PBE gives VReB2 (#109) a shear modulus of 209 GPa and a Young's modulus of 517 GPa.

r2SCAN predicts that BaTiWO6 (#182) has a volume of 14.8 Å³ per atom.

r2SCAN gives Re9Cu3Al8 (#139) a formation energy of -0.24 eV per atom.

r2SCAN predicts that YMnFe (Imma) has a net magnetic moment of 0.00 μB per atom.

r2SCAN+rVV10 predicts that rock-salt EuTe (Fm-3m) has a volume of 34.4 Å³ per atom. As measured, it has a volume of 35.68 Å³/atom (diffraction).

r2SCAN predicts that AgTaCl7 (P-1) has a net magnetic moment of 0.00 μB per atom.

r2SCAN+rVV10 predicts that Y4Th3Te12 (#12) has a net magnetic moment of 0.00 μB per atom.

HSEsol predicts that Cs2KTlCl6 (#225) has a net magnetic moment of 0.00 μB per atom.

r2SCAN gives PdTlPb6 (#8) a volume of 29.1 Å³ per atom.

r2SCAN+rVV10 predicts that YMoI4Br2 (C2) (remark: the magnetic order is undecided) has a lead of parallel spins over the best other order of -8 meV per magnetic atom.

PBE predicts that NaLiCrO4 (#82) has a density of 2.30 g/cm³, an energy above competing phases of 20 meV/atom and a cohesive energy of 4.76 eV/atom.

r2SCAN+rVV10 gives MgSiPoTe4 (#82) a formation energy of -0.32 eV per atom.

r2SCAN+U gives FeRuBr6 (#149) a formation energy of -0.54 eV per atom.

HSE06+D3 gives rubidium lead trifluoride (RbPbF3) (#161) a formation energy of -2.58 eV per atom.

r2SCAN+U gives PbMnO(BO3) (Pnma) a calculated least direct gap of 1.04 eV.

PBE gives Cs3CdBr5 (#140) a net magnetic moment of 0.00 μB per atom.